SF7B (space group P63mc, #186); r²SCAN+D3; shear modulus of elasticity 3 GPa; modulus of elasticity 9 GPa
Mg2VO3 (space group P-3m1), temperature: 300; Boltzmann equation in PET-OMat, on a structure that the potential relaxed and DFT didn't; mean phonon thermal conductivity κ_ph at 300 K from the Peierls-Boltzmann equation with a learned interatomic potential 20.42 W m⁻¹ K⁻¹; κ_ph at 300 K along the most thermally conductive direction, from the BTE using a machine learning potential (MLP) 21.86 W m⁻¹ K⁻¹; lattice thermal conductivity along the least conductive direction at 300 K (BTE, machine-learned potential) 17.54 W m⁻¹ K⁻¹; anisotropy factor κ_lat(max)/κ_lat(min) at T = 300 K from the BTE with MLIP force constants 1.25; κ_L,avg (300 K, isotopically pure, BTE, MLIP) 21.45 W m⁻¹ K⁻¹; mean relative phonon linewidth at 300 K (BTE, machine-learning potential) 0.99 %
sodium barium tin oxide (Na6BaSn2O6) (space group R-3, #148); r²SCAN; ion-clamped dielectric constant (r²SCAN) 3.88
CrB-type YGe; r²SCAN, from the Fermi surface; average plasma frequency ω_p 3.90 eV
Y3O3N (space group R-3m, #166), wavelength: 266, thickness: 1000, diameter: 30, bias: 2, gap: HSE06, bands: semilocal; HSE06, with r²SCAN's spin-orbit correction; calculated band gap energy E_g of the photodiode material 3.33 eV
alpha-SnS (space group Pnma, #62), temperature: 600, bands: hse06, carriers: holes, doping: 19; strained cells' stresses (r²SCAN+rVV10); longitudinal (P-wave) modulus fed into AMSET 62 GPa
tin oxide (SnO2) (space group P42/mnm, #136), temperature: 300; Boltzmann equation in PET-MAD, on a structure that the potential relaxed and DFT didn't; proportion of lattice thermal conductivity due to interband phonon tunnelling at 300 K (Boltzmann transport, machine-learned interatomic potential) 0.00 %; four-phonon scattering fraction for heat-carrying phonons at 300 K (BTE, MLIP) 4.0 %; phonon mean free path at which the normalized cumulative κ_L reaches 0.5 (BTE with an MLFF, T = 300 K) 67.4 nm; 300 K lattice thermal conductivity (LTC) along a from the Peierls–Boltzmann equation using a machine-learned potential 37.58 W m⁻¹ K⁻¹; κ_lat along the b axis at 300 K from the phonon Boltzmann equation with a machine-learned potential 37.58 W m⁻¹ K⁻¹; lattice thermal conductivity κ_L in the c direction at 300 K from the phonon BTE with a machine learning interatomic potential 59.71 W m⁻¹ K⁻¹ [measured: thermal conductivity 55 W/(m K) (rutile, in the basal plane), thermal conductivity 98 W/(m K) (along c, 300 K)]
tantalum nitride (Ta2N) (space group P42/mnm, #136); Meep, on r²SCAN; ER of the wire-grid polarizer (WGP) at 365 nm 31.5 dB; wire-grid polarizer transmittance at 365 nm 66 %
barium erbium platinum oxide (BaEr2PtO5) (space group Pnma, #62); HSE06 (remark: 4f levels left out); calculated minimum direct energy gap 4.15 eV
Co3Ga3O8 (space group P4332); r²SCAN; density ρ 6.05 g cm⁻³; energy relative to the most stable decomposition products 3 meV/atom; cohesive energy 4.96 eV atom⁻¹
ThBiSb (space group I4/mmm); r²SCAN, intrinsic part, bands filled at 300 K; r2SCAN SHC 188 ħ/e S/cm; SHC for spin along the spin-current direction (r2SCAN) 326 ħ/e S/cm
Ag7Y2O2Br7Cl2 (space group I4/mmm, #139), pair: Br Cl; PET-MAD, in a cluster expansion on structures that the potential relaxed and DFT didn't; cluster-expansion ordering energy based on a machine-learned interatomic potential -2 meV/atom
Sn6Co4Te3S3 (space group R3, #146), (2-1-13) surface, spin-unpolarized; r²SCAN (remark: may be polar); surface energy γ 0.8 J/m²
Na2SnGeI3Br3 (space group R3), (01-12) surface; r²SCAN+rVV10; surface energy γ 0.2 J/m²
Sc2O2Se (space group P-3m1); r²SCAN+rVV10; density ρ 4.70 g cm⁻³; energy relative to the most stable decomposition products 11 meV/atom; cohesive energy 6.64 eV atom⁻¹
CaTiSiF2 (space group P3m1); r²SCAN; static ε_r 45